## CsGeClI2 (P4/mmm)
PBEsol results
elastic stiffness coefficient c33: 56.31 GPa
elastic stiffness coefficient c44: 11.70 GPa
Voigt-Reuss-Hill Poisson ratio ν_VRH: 0.261
vL (polycrystal): 3.083 km s⁻¹
speed of sound (shear waves, polycrystal): 1.753 km s⁻¹
θD from elastic constants: 175.2 K

## BaSrTi2O6 (BST50) (P4mm)
GW (G0W0@PBE) results
calculated lowest direct bandgap: 3.919 eV
observed: BaSrTi2O6 (alloy, Pm-3m): smallest direct gap = 3.96 eV (film, optical transmittance)

## ilmenite-type MnNiO3
HSE06 results
magnetization M: 0.20 μ_B/atom
observed: saturation moment per atom = 0.088 μB (298 K, room temperature, not ground state)

## WMoN2 (P63/mmc), [0001] axis strained uniaxially by +0.75%
PET-OMat-S (machine-learned potential) results
V/N: 10.2 Å³/atom

## RuCoIr (I4mm)
PBE results
remark: doubtful
magnetization M: 0.32 μ_B/atom

## Mn3CuZn4 (Im-3m), ε_biax = -2% in the (111) plane
SevenNet-0 (machine-learned potential) results
V/N: 13.4 Å³/atom

## cadmium gallate spinel
PBEsol results
me*: 0.19 m_0

## face-centered cubic gold
PET-MAD-S 1.6 (machine-learned potential) results
vL (polycrystal): 2.834 km s⁻¹
speed of sound (shear waves, polycrystal): 1.097 km s⁻¹
θD from elastic constants: 141.7 K
observed: longitudinal speed of sound = 3200 m/s (typical value), transverse speed of sound = 1200 m/s (293 K, hard-drawn), Debye temperature = 165 K (low-temperature value)

## Ge9C (Imm2)
PET-OMat-S (machine-learned potential) results
lowest ω_opt(Γ) (< 0 if imaginary): 64.15 cm^-1

## Sn2SrCaTi4O12 (I4/mmm)
MACE-MPA-0 (machine-learned potential) results
V/N: 12.3 Å³/atom

## Zr3GeSi2N8 (Pm)
PET-OMAD-S (machine-learned potential) results
bulk elastic modulus: 104 GPa

## CsCuTiN2 (P-4m2)
PET-MAD-S 1.6 (machine-learned potential) results
V/N: 17.8 Å³/atom